Computed values

1. NPtZr2 (#63): DFT (r2SCAN) volume 15.5 Å³/atom
2. perovskite CoO3Yb: r²SCAN+U volume 10.1 Å³/atom [measured: volume 10.06 Å³/atom (diffraction)]
3. Rb2Tl3PuO6 (C2/m): DFT (r2SCAN) volume 20.4 Å³/atom
4. C12H13BF2O4 (#2): r²SCAN+rVV10 volume 9.0 Å³/atom
5. Ti8Bi2Te (C2/m): DFT (r2SCAN) volume 18.8 Å³/atom
6. CaGaNi4 (#65): DFT (r2SCAN) volume 13.9 Å³/atom
7. SrCa4S5 (C2/m): DFT (r2SCAN) volume 24.0 Å³/atom
8. HfIrNiZn (#119): DFT (r2SCAN) volume 14.6 Å³/atom
9. TlH3As4O12 (P1): DFT (r2SCAN) volume 12.6 Å³/atom
10. Ca3Ir (#62): DFT (r2SCAN) volume 28.8 Å³/atom
11. Al2Ti2Zr (#127): DFT (r2SCAN) volume 18.0 Å³/atom
12. GeOS2Tl2 (#2): r²SCAN+rVV10 volume 24.1 Å³/atom